First-principles data

With r2SCAN+U, we obtain for BaCuF7Fe [C2] a volume of 13.1 Å³ per atom. As measured, BaCuF7Fe (Cc) has a volume of 13.19 Å³/atom (diffraction).